Calculated properties

r2SCAN+D3(BJ) gives C5H4O3 (P21/c, monoclinic) a harmonic average of the effective mass of holes over crystal directions of 8.758 mₑ.

SevenNet-0 (machine-learned potential) predicts that Ge1 Hf1 O4 (Pc, monoclinic) has an average volume per atom of 10.7 A^3/atom. Experiment gives Ge1 Hf1 O4 (I41/a) a volume of 10.34 Å³/atom (diffraction).

r²SCAN predicts that a 2D sheet of Se8 Sn3 Ti1 (+0.75% uniaxial strain in its plane, at right angles to a shortest lattice vector) has an ionization potential of 6.05 eV.

rigid-ion Morse (force field) predicts that Ba2 O6 Sn1 Ti1 (Fm-3m, cubic) (-1.5% uniaxial strain along [110]) has a strain energy of 2.277 meV atom⁻¹ and a σ (uniaxial, tension positive) of -3.671 GPa.

r²SCAN predicts that Re1 S8 Ti1 V2 (Pmm2, orthorhombic) (Pmm2 order with 0% unlike pairs) (remark: doubtful: it includes the strain energy of another functional's geometry) has a relative energy vs. the Pmm2 ordering with 57% heteroatomic pairs of -1.993 meV atom⁻¹.

PBE+U gives Ag11 Cu1 Eu2 (Pmc21, orthorhombic) an average volume per atom of 20.9 A^3/atom.

LDA predicts that Co2 Fe1 In1 (P4/mmm, tetragonal) has an orbital magnetic moment of the most magnetic element of 0.088 Bohr magnetons.

r²SCAN predicts that Mg1 Nb2 O6 (P-31m, trigonal) has an electron band mass of 2.04 mₑ.

PBEsol+U predicts that wolframite-type MnMoO4 (P2/c, monoclinic) (-0.75% biaxial strain in the (001) plane) has a largest local spin magnetic moment μ_spin of 4.468 Bohr magnetons.

r²SCAN gives B1 Cu2 Rh4 Sc2 (I4/mmm, tetragonal) an average volume per atom of 13.6 A^3/atom.

RPA@r2SCAN predicts that Se2 Zr1 (R-3m, rhombohedral) has a formation energy from the elements of -1.49 eV per atom.

BEEF-vdW gives Ba2 O6 Se1 Zn1 (Fm-3m, cubic) (+2.4% uniaxial strain along [001]) a strain energy of 0.887 meV atom⁻¹ and a σ (uniaxial, tension positive) of 1.105 GPa.

HSE06 gives Al3 As3 In1 Sb1 (P3m1, trigonal) (+2% biaxial strain in the (0001) plane, other dimensions held) a calculated E_g (direct) of 1.013 eV, a strain energy of 9.915 meV atom⁻¹ and an average in-plane normal stress (+ tensile, − compressive) of 2.924 GPa.

LDA predicts that As5 Ga1 In5 N1 (Cm, monoclinic) has an average volume per atom of 24.5 A^3/atom.

r²SCAN predicts that Ga2 O6 Sn1 Zn1 (R3, rhombohedral) (+1% uniaxial strain along [11-20]) has a harmonic average of the effective mass of holes over crystal directions of 1.978 mₑ, a strain energy of 0.896 meV atom⁻¹ and a σ (uniaxial, tension positive) of 2.413 GPa.

PBEsol+DMFT predicts that Mo2Ru7Co (P3m1) has a maximum PM-phase persistent d-shell moment of 0.439 Bohr magnetons, a max. instantaneous d moment of 1.771 Bohr magnetons and an effective mass enhancement of 1.305.